Simulation summary

1. orthorhombic AlTiMg2 in F222, No. 22: SCAN (remark: doubtful: the run may have ended in a false, metastable or unconverged electronic or spin state) density of states within about 0.4 eV of the Fermi energy 1.121 states/eV per atom, highest spin moment of any atom 0.000 μB
2. orthorhombic In3Zn3La3EuCa2 in Imm2, No. 44: DFT (PBEsol) density of states within about 0.4 eV of the Fermi energy 1.099 states/eV per atom, spin polarization near E_F 41.28 %, maximum zone-centre phonon frequency ω_max of the modelled cell 169.3 cm^-1, highest spin moment of any atom 6.870 μB, ΔH_mix relative to CaLaZnIn (F-43m) and EuLaZnIn (F-43m) 3.398 meV atom⁻¹
3. trigonal V2W4CN5 in P3m1, No. 156, with the lattice vectors of Nb4V2CN5: mBEEF density of states within about 0.4 eV of the Fermi energy 0.572 states/eV per atom
4. TiMo3Si2C6 in P3m1, +1.5% uniaxial strain along [0001]: HSE06 hybrid DFT density of states within about 0.4 eV of the Fermi energy 0.306 states/eV per atom, ΔE vs. the undeformed cell 2.806 meV atom⁻¹, stress along the uniaxial loading direction (positive for tension) 4.941 GPa
5. CuPt-ordered Ga2SbAs in R3m, 1 + 1 superlattice: r2SCAN meta-GGA density of states within about 0.4 eV of the Fermi energy 0.033 states/eV per atom
6. Y5ScSe3S3 in Cm: DFT-LDA density of states within about 0.4 eV of the Fermi energy 0.287 states/eV per atom
7. CaZn2Al2 in Fmmm: DFT-LDA density of states within about 0.4 eV of the Fermi energy 0.345 states/eV per atom
8. Cu2CdSnSe2Te2 in Fmm2: r2SCAN meta-GGA density of states within about 0.4 eV of the Fermi energy 0.114 states/eV per atom
9. Nb6Mn4AgPd in I4/mmm: DFT (PBEsol) density of states within about 0.4 eV of the Fermi energy 0.734 states/eV per atom, Hill shear modulus 75.34 GPa, E_Hill 201.4 GPa, maximum zone-centre phonon frequency ω_max of the modelled cell 301.7 cm^-1, ΔH_mix relative to Nb3Mn2Pd (P4/mmm) and Nb3Mn2Ag (P4/mmm) 4.165 meV atom⁻¹, ν (Hill average) 0.337
10. cubic Ga4Mn in Im-3m, No. 229, at 8 gigapascals: rMS-RPBEl density of states within about 0.4 eV of the Fermi energy 0.265 states/eV per atom, highest spin moment of any atom 1.293 μB; vs observed: Ga4Mn (Im-3m): ordered moment 0.8 μB (for Mn, at 1.5 K, by neutron powder diffraction, on a polycrystal)
11. orthorhombic Ru3Ta2 in Fmmm, No. 69: HSE06 hybrid DFT density of states within about 0.4 eV of the Fermi energy 0.396 states/eV per atom
12. NbPt in Pmma: AM05 density of states within about 0.4 eV of the Fermi energy 0.826 states/eV per atom
13. tetragonal YLaH4 in P4/mmm, No. 123, superlattice period 1 + 1: r2SCAN meta-GGA density of states within about 0.4 eV of the Fermi energy 0.266 states/eV per atom, Drude plasma energy ħω_p averaged over directions 3.986 eV, intraband plasma frequency ω_p (E ∥ ab) 3.962 eV, free-carrier plasma energy in the c direction 4.033 eV, direction-averaged resistivity scaling figure of merit (ρ_0λ) 17.46 10⁻¹⁶ Ω m², resistivity–mean free path product in the basal plane 17.25 10⁻¹⁶ Ω m²
14. hexagonal GaFe3Si2 in P6/mmm, No. 191, -1.6% equibiaxial strain in (0001): DFT (PBEsol) density of states within about 0.4 eV of the Fermi energy 0.489 states/eV per atom, maximum zone-centre phonon frequency ω_max of the modelled cell 490.4 cm^-1, highest spin moment of any atom 1.501 μB, ΔE vs. the undeformed cell 9.185 meV atom⁻¹, avg. in-plane stress (+ = tension) -7.433 GPa
15. BaLaPd2P2 in C2/m: r2SCAN+SOC density of states within about 0.4 eV of the Fermi energy 0.278 states/eV per atom
16. tetragonal CoNb2Ti3 in P4/mmm, No. 123: DFT (PBEsol) density of states within about 0.4 eV of the Fermi energy 1.250 states/eV per atom, maximum zone-centre phonon frequency ω_max of the modelled cell 282.4 cm^-1